{"compound": "BaMnO3", "space_group": "P63mc", "system": "on the r2SCAN+U structure", "method": "CAM-B3LYP", "theoretical least direct gap [eV]": 7.04}
{"compound": "Zn2MoO4(SeO3)", "space_group": "P21", "system": "on the r2SCAN structure", "method": "an optimally tuned hybrid with spin-orbit coupling", "theoretical least direct gap [eV]": 6.10}
{"compound": "ZrSeS", "space_group": "P3m1", "system": "lattice parameters and atomic positions from r2SCAN+rVV10", "method": "LAK", "theoretical least direct gap [eV]": 1.73}
{"compound": "marcasite-type OsP2", "space_group": "Pnnm", "method": "HSE", "theoretical least direct gap [eV]": 1.84}
{"compound": "zinc-blende AlSb", "system": "lattice parameters and atomic positions from r2SCAN+rVV10", "method": "HSE06 with spin-orbit coupling", "theoretical least direct gap [eV]": 2.09, "experimental value": "smallest direct gap = 2.22 eV (300 K, optical)"}
{"compound": "half-Heusler TiNiSn", "space_group": "F-43m", "method": "PBE0", "theoretical least direct gap [eV]": 2.24}
{"compound": "spinel ZnCo2O4", "method": "r²SCAN0", "theoretical least direct gap [eV]": 5.53, "experimental value": "ZnCo2O4 (Fd-3m): band gap = 1.3 eV (film, x-ray photoemission and absorption with optical spectroscopy)"}
{"compound": "InSb2S4Cl", "space_group": "C2/m", "system": "lattice parameters and atomic positions from r2SCAN+rVV10", "method": "mBJ", "theoretical least direct gap [eV]": 2.09, "experimental value": "band gap = 1.8 eV (UV-vis diffuse reflectance)"}
{"compound": "cotunnite-type SnCl2", "space_group": "Pnma", "system": "on the r2SCAN+rVV10 structure", "method": "LC-ωPBE", "theoretical least direct gap [eV]": 8.93, "experimental value": "band gap = 3.9 eV (300 K, diffuse reflectance)"}
{"compound": "Pb2(VO)3(SeO3)5", "space_group": "Pnma", "method": "revPBE+D3", "remark": "D3 may have made this false", "theoretical least direct gap [eV]": 1.21}
{"compound": "BeAl2O4", "space_group": "Pnma", "system": "based on the r2SCAN crystal structure", "method": "LC-ωPBE", "theoretical least direct gap [eV]": 14.12, "experimental value": "band gap = 9.0 eV (chrysoberyl, single crystal)"}
{"compound": "rhombohedral CsGeBr3", "space_group": "R3m", "system": "on the r2SCAN+rVV10 structure", "method": "an optimally tuned hybrid with spin-orbit coupling", "theoretical least direct gap [eV]": 2.11}
{"compound": "YAH (YAlO3)", "system": "based on the r2SCAN crystal structure", "method": "G0W0@HSE06", "theoretical least direct gap [eV]": 6.95}
{"compound": "chalcopyrite AgAlS2", "system": "based on the r2SCAN crystal structure", "method": "r²SCANh", "theoretical least direct gap [eV]": 3.18, "experimental value": "band gap = 3.19 eV (the energy of the direct band-edge exciton, at 300 K, by thermoreflectance spectroscopy, on a single crystal)"}
{"compound": "CsIO3", "space_group": "R3m", "system": "based on the r2SCAN crystal structure", "method": "G0W0@r²SCAN", "theoretical least direct gap [eV]": 5.50, "experimental value": "band gap = 4.2 eV (powder)"}
{"compound": "SrMg3SiN4", "space_group": "I41/a", "system": "based on the r2SCAN crystal structure", "method": "CAM-B3LYP", "theoretical least direct gap [eV]": 7.30}
{"compound": "cubic CsSnCl3", "space_group": "Pm-3m", "system": "on the r2SCAN+rVV10 structure", "method": "CAM-B3LYP", "theoretical least direct gap [eV]": 3.62, "experimental value": "optical gap = 2.83 eV (at room temperature, by diffuse reflectance, on a powder)"}
{"compound": "MnPSe3", "space_group": "R-3", "method": "optB88-vdW", "theoretical least direct gap [eV]": 1.00, "experimental value": "band gap = 2.29 eV (295 K, optical transmission)"}
{"compound": "ilmenite NaBiO3", "space_group": "R-3", "method": "r²SCAN0", "theoretical least direct gap [eV]": 3.97}
{"compound": "orthorhombic HoCoO3", "method": "r²SCAN", "remark": "4f levels left out", "theoretical least direct gap [eV]": 1.06}
{"compound": "alpha-SrTa2O6", "system": "based on the r2SCAN crystal structure", "method": "CAM-B3LYP", "theoretical least direct gap [eV]": 8.00, "experimental value": "band gap = 4.4 eV (orthorhombic)"}
{"compound": "tetragonal TlInTe2", "system": "lattice parameters and atomic positions from r2SCAN+rVV10", "method": "PBE0", "theoretical least direct gap [eV]": 1.66}
{"compound": "orthorhombic SrPbO3", "system": "based on the r2SCAN crystal structure", "method": "QSGW with the vertex", "theoretical least direct gap [eV]": 2.01, "experimental value": "band gap = 1.76 eV (optical)"}
{"compound": "berthierite (FeSb2S4)", "method": "GGA-PBE", "theoretical least direct gap [eV]": 0.54}